BaSiO3 (space group P212121) by r²SCAN → na 1.687, index of refraction for b-polarized light 1.683, nc 1.688 [expt.: refractive index 1.67]
InLa3S6 (space group Cmc21) by r2SCAN and r2SCAN+rVV10 → na 2.399, index of refraction for b-polarized light 2.381, nc 2.460
In3AsS3 (space group Cm) by r2SCAN and r2SCAN+rVV10 → refractive index n for polarisation along θ = 23° from z, φ = 0° from x 2.503, refractive index n for polarisation along θ = 67° from z, φ = 180° from x 2.576, index of refraction for b-polarized light 2.650
Ga3YCaO7 (space group Cmm2) by r²SCAN → na 1.857, index of refraction for b-polarized light 1.824, nc 1.853
Tb3WO9B (space group P63) by r²SCAN → refractive index n⊥ for polarisation normal to c 2.023, nc 2.050
AgHoSe2 (space group I41md) by r²SCAN → refractive index n⊥ for polarisation normal to c 2.867, nc 2.710
GaScBa2S5 (space group Cmc21) by r²SCAN → na 2.394, index of refraction for b-polarized light 2.281, nc 2.270
Ta2SnSrO7 (space group I-4m2) by r²SCAN → refractive index n⊥ for polarisation normal to c 2.230, nc 2.276
CaAlSiN3 (CASN) (space group P21) by r²SCAN → refractive index n for polarisation along θ = 89° from z, φ = 0° from x 2.076, index of refraction for b-polarized light 2.093, refractive index n for polarisation along θ = 1° from z, φ = 180° from x 2.121
Bi3GaS6 (space group Cmc21) by r2SCAN and r2SCAN+rVV10 → na 3.364, index of refraction for b-polarized light 3.276, nc 3.313
As2O3 (space group P21) by r²SCAN → refractive index n for polarisation along θ = 11° from z, φ = 0° from x 1.811, index of refraction for b-polarized light 1.961, refractive index n for polarisation along θ = 79° from z, φ = 180° from x 1.998 [expt.: As2O3 (claudetite): refractive index 1.92 (at 589 nm, anisotropic crystal)]
Ba4Si2Te5Se3 (space group P1) by r2SCAN and r2SCAN+rVV10 → refractive index n for polarisation along θ = 69° from z, φ = −61° from x 2.404, refractive index n for polarisation along θ = 80° from z, φ = −155° from x 2.443, refractive index n for polarisation along θ = 23° from z, φ = 92° from x 2.484
AgBi2SbO6 (space group R3) by r²SCAN → refractive index n⊥ for polarisation normal to c 2.376, nc 2.291
Ti3Sc4O12 (space group P1) by r²SCAN → refractive index n for polarisation along θ = 27° from z, φ = 73° from x 2.276, refractive index n for polarisation along θ = 79° from z, φ = −39° from x 2.310, refractive index n for polarisation along θ = 65° from z, φ = −134° from x 2.357
Ag2HPO4 (silver hydrogen phosphate) (space group P3112) by r²SCAN → refractive index n⊥ for polarisation normal to c 1.868, nc 1.876 [expt.: Ag2HPO4 (phase not stated): refractive index 1.8036 (at 589 nm, in the basal plane, 298 K), refractive index 1.7983 (single crystal, at 589 nm, along c, hexagonal, relative to air)]
Ag2BaGeSeS3 (space group Cm) by r²SCAN → refractive index n for polarisation along θ = 87° from z, φ = 180° from x 2.358, index of refraction for b-polarized light 2.584, refractive index n for polarisation along θ = 3° from z, φ = 0° from x 2.611
Cd2TeS (space group P-4m2) by r2SCAN and r2SCAN+rVV10 → refractive index n⊥ for polarisation normal to c 2.587, nc 2.573
Mg2TeS (space group I-42d) by r2SCAN and r2SCAN+rVV10 → refractive index n⊥ for polarisation normal to c 2.124, nc 2.130
K2Se3 (potassium triselenide) (space group Cmc21) by r²SCAN → na 2.796, index of refraction for b-polarized light 1.879, nc 2.438
RhAgSrF6 (space group P312) by r²SCAN → refractive index n⊥ for polarisation normal to c 1.621, nc 1.539
Rb2TeSe2 (space group Cmc21) by r2SCAN and r2SCAN+rVV10 → na 2.894, index of refraction for b-polarized light 1.908, nc 2.679
tetragonal tin(II) fluoride by r²SCAN → refractive index n⊥ for polarisation normal to c 1.793, nc 1.806
β-copper mercury iodide (space group I-42m) by r2SCAN and r2SCAN+rVV10 → refractive index n⊥ for polarisation normal to c 2.532, nc 2.569 [expt.: Cu2HgI4 (I-42m): refractive index 2.168 (film, at 1064 nm)]
MoNa3O3N (space group Pmn21) by r²SCAN → na 1.626, index of refraction for b-polarized light 1.610, nc 1.722